DFT results

* CuAu-I AlInAs2: PBE bulk modulus 58 GPa
* (001)-oriented epsilon-FeSi-type NiSi surface, film 4.5 angstroms in thickness: PBE work function 4.8 eV [observed: NiSi (Pnma): work function 4.84 eV (approximate value)]
* Rh2Bi (space group Fm-3m), Pb atom occupying a Bi lattice site (Pb_Bi), 1 in every 8 substituted: rev-vdW-DF2 (remark: doubtful: it includes the strain energy of another functional's geometry) substitution energy 0.5 eV
* InGa2N3 (space group Cmc2_1): HSE06@PBE theoretical bandgap 1.9 eV
* Ge2SSe (space group Pmc2_1), sheet, N = 2 layers: rev-vdW-DF2 cleavage energy 0.5 J/m^2
* wurtzite AlSb (space group P63mc), (11-20) surface, 6.5 Å film: WC (remark: doubtful: it includes the strain energy of another functional's geometry) surface energy σ 0.6 J/m^2
* In4Ga2P3As3 (space group Cm): r²SCAN average volume per atom 25 A^3/atom
* Ti5C2N3 (space group C2/m), W substituting for Ti (next to 4 C and 2 N), 1 in 15: r²SCAN N(E) within ~0.4 eV of E_F 0.316 states/eV per atom
* (110)-oriented alpha-WB surface (space group I4_1/amd), film 4.4 angstroms in thickness: PBE mean NN distance 2.046 Å, slab thickness between the outermost nuclei 2.755 Å, shortest nearest-neighbor distance 1.801 Å
* RbBe2BO3F2 (space group R32), neutral B vacancy (V_B), 36-atom supercell: PBE net spin magnetisation per cell 2.999 Bohr magnetons, largest on-site spin moment 0.708 Bohr magnetons
* YSe (space group Immm): PBEsol average volume per atom 23 A^3/atom [observed: YSe (Fm-3m): volume 23.76 Å³/atom (diffraction)]
* zinc-blende GaBi (space group F-43m), neutral Bi-on-Ga antisite (Bi_Ga), 32-atom supercell: PBE N(E) within ~0.4 eV of E_F 0.190 states/eV per atom
* SnSiGe2 (space group R3m): PBE ΔH_f 0.1 eV/atom
* Cs2ClBr (space group P4/mmm), S substituting for Br, under +1.2% of biaxial strain in the (001) plane, 12.5% S: PBEsol net spin magnetisation per cell 1 Bohr magnetons, largest on-site spin moment 0.419 Bohr magnetons
* FeSbAs (space group Pmn2_1): PBE lattice parameter along the a axis 3.051 Å, lattice parameter b 5.568 Å, c-axis length 6.275 Å, ρ_calc 7.866 g/cm³, mean NN distance 2.443 Å, shortest nearest-neighbor distance 2.386 Å
* FeCo6Pt7 (space group P4/mmm), Pb atom occupying a Pt lattice site (Pb_Pt) (site 3 of 4), 14.3% Pb doping: r²SCAN N(E) within ~0.4 eV of E_F 0.805 states/eV per atom, spin polarisation near the Fermi level -64.32 %, net spin magnetisation per cell 17.87 Bohr magnetons, largest on-site spin moment 3.320 Bohr magnetons
* cubic PbZrO3 (space group Pm-3m): MACE-MPA-0 (machine-learned potential) largest normal-mode wavenumber at the simulation cell's Brillouin-zone center 792.5 1/cm
* MoSeTe (space group P-3m1), sheet, N = 2 layers: PET-MAD-S 1.6+D3(BJ) (machine-learned potential) cleavage energy 0.5 J/m^2
* Cs4SnGeI11Cl (space group Cm): LDA (remark: doubtful: it includes the strain energy of another functional's geometry) ΔH_f -1.3 eV/atom
* ZrMoS4 (space group Cm): LDA (remark: doubtful) N(E) within ~0.4 eV of E_F 0.208 states/eV per atom
* La12AlGaAs2 (space group I4/mmm): PBE N(E) within ~0.4 eV of E_F 1.203 states/eV per atom, ΔH_mix relative to La6GaAs (P4/mmm) and La6AlAs (P4/mmm) 0.141 meV/atom
* Al2CS (space group R3m): PBEsol elastic stiffness c13 36.41 GPa, elastic stiffness c33 172.4 GPa, elastic stiffness c44 42.40 GPa, Voigt-Reuss-Hill Poisson ratio ν_VRH 0.249, polycrystalline longitudinal sound velocity 8.193 km/s, isotropic aggregate V_S 4.737 km/s
* (001)-oriented GaAl2 surface (space group C2/m), film 14.1 angstroms in thickness: PBE surface energy σ 0.7 J/m^2
* AlBNP (space group P-6m2), neutral B-on-P antisite (B_P), +1.5% biaxial epitaxial strain on (0001) (ordered-phase indexing), 48-atom simulation cell, elemental phases as reference: PBEsol+D3 (remark: doubtful: it includes the strain energy of another functional's geometry) E_f 2.5 eV